Computed values

At the r²SCAN level, a neutral O vacancy (V_O) (next to 1 P) in Sc2AsPO8 [I-4m2] (vs. pure elements, 48 atoms/cell) shows a ΔEf of 5.02 eV.
At the MACE-MPA-0 (machine-learned potential) level, rock-salt YAs shows a heat of formation of -1.56 eV per atom. When it is measured, the formation enthalpy is -324 kJ/mol (298 K, thermochemical tables).
According to PET-MAD-S 1.6 (machine-learned potential), a (001)-oriented surface of Na3AsS4 [I-43m] (10.5 Å thick film) has a surface energy γ of 0.31 J m-2.
At the GGA-PBE level, the (110) surface of InLiO [P4/mmm] (4.3 Å film) shows a near-Fermi-level density of states (DOS, window half-width ≈ 0.2 eV) of 0.212 states/eV per atom.